Calculated properties

PtPaSe4 (space group P2/m)
functional: r2SCAN+rVV10
formation energy from the elements: -0.96 eV atom⁻¹

YZrSn (space group Pnma)
functional: DFT (r2SCAN)
formation energy from the elements: -0.64 eV atom⁻¹

CrF2 (space group R-3)
functional: r2SCAN+U+rVV10
formation energy from the elements: -2.64 eV atom⁻¹
measured: CrF2 (P21/c): formation enthalpy -761.5 kJ/mol (298 K)

NbV2Cl7 (space group C2/m)
functional: r2SCAN+U+rVV10
total magnetic moment per atom: 0.00 μB/atom

SrCaCu4S4 (space group P2/m)
functional: r2SCAN+rVV10
average volume per atom: 17.6 Å3/atom

Al2SiCN2 (space group P63mc)
functional: r2SCANh
total magnetic moment per atom: 0.00 μB/atom

Dy2RhCd (space group Fm-3m)
functional: the learned potential PET-OMat, at its own relaxed structure and not DFT's
equilibrium volume predicted by a machine-learned interatomic potential: 22.80 Å3/atom
formation energy ΔEf with structures relaxed and evaluated by a machine-learned interatomic potential: -0.525 eV atom⁻¹
MLIP energy above competing phases (MLIP-relaxed structures): 93 meV atom⁻¹

TiCoB (space group P-62m)
functional: DFT (r2SCAN)
lowest Γ-point optical vibrational wavenumber: 213 cm^-1
ω_max(Γ) without LO-TO splitting: 569 cm^-1

NaFeO2 (sodium ferrite) (space group Cc)
functional: r2SCAN+U
total magnetic moment per atom: 0.00 μB/atom
measured: NaFeO2 (R-3m): saturation moment per atom 1.25 μB (in a saturating field, pulsed-field magnetization to 25 T)

AgAs2O6 (space group C2/m)
functional: hybrid DFT (HSE06)
average volume per atom: 11.0 Å3/atom

AgScF4 (space group I4/mcm)
functional: DFT (r2SCAN)
total magnetic moment per atom: 0.00 μB/atom

Sr2FeGeO5 (space group Cc)
functional: r2SCAN+U
total magnetic moment per atom: 0.00 μB/atom

RbTlHg2Br6 (space group P21/m)
functional: r2SCAN+rVV10
formation energy from the elements: -0.92 eV atom⁻¹

Y2MnO4(AsO4) (space group I-4m2)
functional: r2SCAN+U
maximum magnetic moment on an individual atom: 1.53 μB
net magnetization: 0.00 T
magnetic energy difference ΔE = E_other − EFM (lowest-energy other order): -1 meV per magnetic atom

Lu2HgSe4 (space group P2/m)
functional: r2SCAN+rVV10
formation energy from the elements: -1.48 eV atom⁻¹

KHgCd (space group Ima2)
functional: DFT (r2SCAN)
formation energy from the elements: -0.19 eV atom⁻¹

Sc4C3 (space group I-43d)
functional: r2SCAN+rVV10
average volume per atom: 13.2 Å3/atom

CsAgF5 (space group P4/mmm)
functional: DFT (r2SCAN)
ΔE for F2 release: 0.61 eV per molecule
weight fraction released as F2 in the first step: 5.7 %

TiNbMn2Co4 (space group R-3m)
functional: DFT (r2SCAN)
total magnetic moment per atom: 1.38 μB/atom

Lu2Zr3O9 (space group P1)
functional: DFT (r2SCAN)
mass per unit volume: 7.42 g cm⁻³
energy above the lowest-energy combination of other phases: 29 meV atom⁻¹
crystal binding energy relative to isolated atoms: 7.43 eV atom⁻¹

K2TlVS4 (space group I-42m)
functional: DD-r2SCANH with spin-orbit coupling
calculated energy band gap: 3.12 eV

La4Hf3O12 (space group R-3)
functional: DFT (PBE)
formation energy from the elements: -3.46 eV atom⁻¹

CsHg2I5 (space group P321)
functional: r2SCAN+rVV10
average volume per atom: 42.7 Å3/atom

Lu6O7S2 (space group P-3m1)
functional: hybrid DFT (HSE06)
calculated smallest valence-to-conduction band separation at the same k-point: 4.27 eV